Computed values

trigonal AcLi3Sb2 (space group P-3m1) by r²SCAN → volume 24.6 Å³/atom
monoclinic Mo3Ru (space group P2_1/m), under an applied pressure of 6 GPa by CHGNet 0.3.0 (machine-learned potential) (remark: doubtful: it relaxed to a cell whose proportions differ from the given one's by over 8%) → volume 15.1 Å³/atom
Ag9Al5Zn (space group R3) by BLYP → density of states within about 0.4 eV of the Fermi level 0.294 states/eV per atom
tetragonal PdPtHf4 (space group P4/mmm) by LDA → density of states within about 0.2 eV of the Fermi level 0.563 states/eV per atom
triclinic NbMn2CaO6 (space group P1) by CHGNet 0.3.0 (machine-learned potential) → shear modulus (Hill average) 30.29 GPa, Young's modulus (Hill average) 82.47 GPa, Poisson's ratio (Hill average) 0.361, longitudinal speed of sound in a polycrystal 5.558 km/s, transverse speed of sound in a polycrystal 2.590 km/s, elastic Debye temperature 374.5 K
CrSe2, sheet by PBEsol (remark: not the ground state) → lowest optical phonon at the zone centre (negative if imaginary) 142.7 cm⁻¹
orthorhombic VScO3 (space group Pnma), [010] axis strained uniaxially by +0.5% by PBEsol+DMFT → largest lasting moment of a d shell in the paramagnet 1.909 μB, largest instantaneous moment of a d shell 2.135 μB
tetragonal HfTl2Br5I (space group I4mm) by rev-vdW-DF2 → volume 33.4 Å³/atom
Y4SeTe5 (space group C2/m), +1.2% biaxial strain in the (010) plane by MACE-MPA-0 (machine-learned potential) → energy relative to the unstrained cell 1.932 meV/atom, mean in-plane stress, positive in tension 0.731 GPa
K2CdSiTe4 (space group Fmm2), +0.75% biaxial strain in the (010) plane by HSE06 → computed band gap 1.39 eV
monoclinic ordered CdS0.75Se0.25 (space group Pm), +1.5% shear deformation between [100] and [001] by HSE06 → computed band gap 1.92 eV
orthorhombic Mo14NbTi (space group Cmmm), [001] axis strained uniaxially by -1.5% by PET-MAD-S 1.6 (machine-learned potential) → volume 15.8 Å³/atom
C2H5N3O3 (space group Cc), at 3 GPa by HSE06+BSE → binding energy of the lowest direct exciton 2.087 eV, energy of the lowest bright exciton 3.708 eV
monoclinic Co2WTa (space group P2_1/m) by SCAN+rVV10 → density of states within about 0.2 eV of the Fermi level 0.754 states/eV per atom
HfZrRh4 (space group F-43m) by r²SCAN → formation energy -0.64 eV/atom
orthorhombic CoSc (space group Cmcm) by PBEsol → volume 15.8 Å³/atom; vs measured: CoSc (Pm-3m): volume = 15.55 Å³/atom (diffraction)